Calculated properties

* Rb3ClBr2 [P-3m1]: LDA elastic tensor component C$_{33}$ 24.93 GPa, elastic tensor component C$_{44}$ 16.02 GPa, Poisson's ratio (Voigt–Reuss–Hill average) 0.307, longitudinal sound speed in the polycrystalline material 2.999 km s⁻¹, transverse wave speed c$_T$ in a polycrystalline solid 1.583 km s⁻¹, θ$_D$ from the mean sound velocity 160.0 K
* tetragonal niobium mononitride [#109]: PBEsol elastic tensor component C$_{33}$ 654.8 GPa, elastic tensor component C$_{44}$ 227.8 GPa, Poisson's ratio (Voigt–Reuss–Hill average) 0.204, longitudinal sound speed in the polycrystalline material 8.982 km s⁻¹, transverse wave speed c$_T$ in a polycrystalline solid 5.477 km s⁻¹, θ$_D$ from the mean sound velocity 818.5 K [experiment: NbN (hexagonal epsilon-NbN, P63/mmc): Poisson's ratio = 0.272 (ceramic, 300 K, ultrasonic interferometry), longitudinal speed of sound = 8.77 km/s (ceramic, 300 K, ultrasonic interferometry), transverse speed of sound = 4.91 km/s (ceramic, 300 K, ultrasonic interferometry), Debye temperature = 738 K (ceramic, 300 K, from elastic constants, ultrasonic interferometry)]
* hexagonal InV$_4$C$_2$As [#187]: PBEsol elastic tensor component C$_{33}$ 319.3 GPa, elastic tensor component C$_{44}$ 141.1 GPa, Poisson's ratio (Voigt–Reuss–Hill average) 0.239, longitudinal sound speed in the polycrystalline material 7.019 km s⁻¹, transverse wave speed c$_T$ in a polycrystalline solid 4.109 km s⁻¹, θ$_D$ from the mean sound velocity 588.5 K
* Lu4InGaN2 [P-6m2]: r2SCAN elastic tensor component C$_{33}$ 197.3 GPa, elastic tensor component C$_{44}$ 72.65 GPa, Poisson's ratio (Voigt–Reuss–Hill average) 0.233, longitudinal sound speed in the polycrystalline material 4.399 km s⁻¹, transverse wave speed c$_T$ in a polycrystalline solid 2.595 km s⁻¹, θ$_D$ from the mean sound velocity 323.0 K